{"compound": "hexagonal WS2 (tungsten(IV) sulfide)", "space_group": "P63/mmc, no. 194", "system": "sheet, 1 layer", "measured": "WS2 (R3m): ionisation energy 5.74 eV (film, 1 layer)", "method": "rev-vdW-DF2", "ionization potential (IP) [eV]": 5.84}
{"compound": "HfS2", "system": "sheet", "method": "HSE06", "ionization potential (IP) [eV]": 6.86}